DFT results

MnCo2Sn in Fm-3m by HSE12s => theoretical VBM–CBM gap 0.00 eV
ordered ZnS0.5Se0.25Te0.25 in P-4m2 by DFT-r2SCAN => E_f -0.80 eV per atom
NbS2H in R3m by SevenNet-0+D3(BJ) (machine-learned potential) => cell volume per atom 15.7 Å³/atom
RbKNb2O6 in Amm2, 2 + 2 superlattice by SevenNet-l3i5 (machine-learned potential) => cell volume per atom 14.1 Å³/atom
CoNi3Al2 in Cm by DFT-PBEsol => average distance d_avg from Ni to the 12 nearest atoms 2.514 angstrom
YS2 in Immm by HSEsol => theoretical VBM–CBM gap 2.05 eV
HgAsP in R3m by WC => density of states within about 0.4 eV of the Fermi energy 0.095 states/eV per atom
Rh4Co2Al3Pt3 in Cmmm, (1,1) superlattice by SevenNet-l3i5 (machine-learned potential) => Voigt–Reuss–Hill shear modulus 68.24 GPa, isotropic Young's modulus in the Voigt–Reuss–Hill (VRH) scheme 186.4 GPa, Hill-averaged Poisson ratio 0.366, isotropic aggregate V_P 5.243 km s⁻¹, transverse wave speed c_T in a polycrystalline solid 2.413 km s⁻¹, Debye temperature Θ_D from the average sound velocity 334.9 K
InBiTeSe in R3m, 1 + 1 superlattice by DFT-PBEsol => bulk elastic modulus 40 GPa
PtIn2 in Fm-3m by r²SCAN+SOC => cell volume per atom 21.8 Å³/atom [observed: volume 21.37 Å³/atom (diffraction)]
Co2PtPdCuSi in Pmm2, (3,3) superlattice by DFT-r2SCAN (remark: doubtful: it includes the strain energy of another functional's geometry) => E_f 0.01 eV per atom
Hf2Sn in I4/mmm by vdW-DF3-opt1 => E_f -0.34 eV per atom
Cr2Ga in I4/mmm by DFT-PBEsol (remark: doubtful: the cells may be in different spin or electronic states, so their differences needn't come from the stated change) => isotropic Young's modulus in the Voigt–Reuss–Hill (VRH) scheme 272.0 GPa
FeNiGe2 in P6/mmm, (2,2) superlattice by optB86b-vdW (remark: doubtful: it includes the strain energy of another functional's geometry) => E_f -0.20 eV per atom
CeAuSbBi in Pmm2 by PBEsol+D3(BJ) => largest atomic spin magnetic moment 0.505 μB
CoPdSi2 in P21/m, 1 + 1 superlattice by HSE12 => cell volume per atom 12.8 Å³/atom
Zr4MnFeZn2 in P4/mmm, (1,1) superlattice by DFT-r2SCAN => density of states within about 0.4 eV of the Fermi energy 0.579 states/eV per atom
K2FeRuO6 in Fm-3m, 1 + 1 superlattice by DFT-PBEsol (remark: doubtful) => density of states within about 0.4 eV of the Fermi energy 0.491 states/eV per atom, near-E_F spin polarization 6.03 %, largest atomic spin magnetic moment 2.875 μB
HfLi2Ag2Hg in Cm by DFT-r2SCAN => average distance d_avg from Ag to the 12 nearest atoms 2.965 angstrom
ordered LaPdGa2Si0.5Ge0.5 in Pmm2, (1,1) superlattice by DFT-r2SCAN => ρ_calc 7.499 g/cm3, average distance from each atom to its closest neighbor 2.668 angstrom, lattice parameter a 4.208 angstrom, lattice parameter b 4.283 angstrom, c lattice constant 10.69 angstrom, average distance d_avg from Si to the 5 nearest atoms 2.513 angstrom
Ce2CuAgO2S2 in P21/m, (2,2) superlattice by MACE-MPA-0 (machine-learned potential) => E_f -2.00 eV per atom
CsRbHfF4Br2 in Cm, (1,1) superlattice by DFT-r2SCAN => ρ_calc 4.369 g/cm3, average distance from each atom to its closest neighbor 2.342 angstrom, lattice parameter a 13.95 angstrom, lattice parameter b 6.378 angstrom, c lattice constant 5.412 angstrom, angle between the a and c axes of the conventional cell 92.74 deg
ordered SnSe0.5S0.5 in P-1, (4,4) superlattice by r²SCAN+rVV10 => ρ_calc 5.651 g/cm3, average distance from each atom to its closest neighbor 2.683 angstrom, lattice parameter a 4.333 angstrom, lattice parameter b 6.085 angstrom, c lattice constant 16.38 angstrom, average distance d_avg from S to the 5 nearest atoms 2.905 angstrom
orthorhombic palladium monogermanide by DFT-PBEsol => cell volume per atom 15.8 Å³/atom [observed: volume 15.75 Å³/atom (diffraction)]